Simulation summary

crystal & symmetry & case & theory & volume [Å³ per atom] & measured \\
\hline
CaVP2O7 & P-1 & - & r2SCAN+U & 11.7 & - \\
triclinic Mo10 Na6 O33 & P$\bar{1}$ & - & r2SCAN meta-GGA & 13.8 & volume = 13.54 Å³/atom (diffraction) \\
monoclinic Co3 In2 O8 & C2/m & - & r2SCAN+U & 10.4 & - \\
tetragonal In5 La1 Ru1 & P4/mmm & - & r2SCAN meta-GGA & 24.3 & - \\
orthorhombic Au2 O10 Se3 & Cmc2$_1$ & - & r2SCAN+D4 & 14.7 & - \\
PbTeO3 & P41 & - & HSE06+D3 & 16.4 & PbTeO3 (C2/c): volume = 17.79 Å³/atom (diffraction) \\
cubic Ga3 In2 La3 O12 & Ia$\bar{3}$d & - & r2SCANh & 13.5 & - \\
Sr3Ga2N4 & Pnna & - & r2SCAN+rVV10 & 16.0 & - \\
tetragonal O6 Sr3 Ti2 & I4/mmm & - & r2SCAN meta-GGA & 13.9 & - \\
hexagonal Ho1 Ir1 Sn1 & P$\bar{6}$2m & - & r2SCAN meta-GGA & 20.7 & - \\
tetragonal Cd2 Mg1 Te4 Zn1 & I$\bar{4}$2m & spin-unpolarized & r2SCAN+rVV10 & 32.6 & - \\
Ag7Cd4MnSi4S16 & P1 & - & r2SCANh & 22.3 & - \\
tetragonal Cs4 I5 In1 & I4 & - & r2SCAN+rVV10 & 53.2 & - \\
hexagonal Hf2 Mn12 P7 & P$\bar{6}$ & - & r2SCAN meta-GGA & 12.8 & - \\
Ge2OsSi21O48 & C2 & - & r2SCAN meta-GGA & 12.9 & - \\
monoclinic Ag2 Hg1 S2 Sn1 Te2 & C2 & - & r2SCAN meta-GGA & 29.0 & - \\
cubic Bi1 Co1 Zr1 & F$\bar{4}$3m & - & r2SCAN meta-GGA & 19.7 & - \\
Ti3Te2 & I4/mmm & - & vdW-DF3-opt2 & 21.5 & - \\
Heusler LiNi2Ge & Fm-3m & - & r2SCAN meta-GGA & 11.1 & - \\
cubic Ag1 Te3 & Im$\bar{3}$m & - & r2SCAN meta-GGA & 28.6 & Ag1 Te3 (R3m): volume = 28.44 Å³/atom (diffraction) \\
orthorhombic C1 Co1 Y2 & Immm & - & r2SCAN+rVV10 & 20.2 & - \\
cubic P27 Pt1 Zr26 & Fm$\bar{3}$m & - & r2SCAN meta-GGA & 18.5 & - \\
CrVO4-type VPO4 & Cmcm & - & r2SCAN+U & 10.8 & volume = 10.65 Å³/atom (diffraction) \\
Hf2AlC MAX phase & P63/mmc & - & r2SCAN meta-GGA & 16.5 & - \\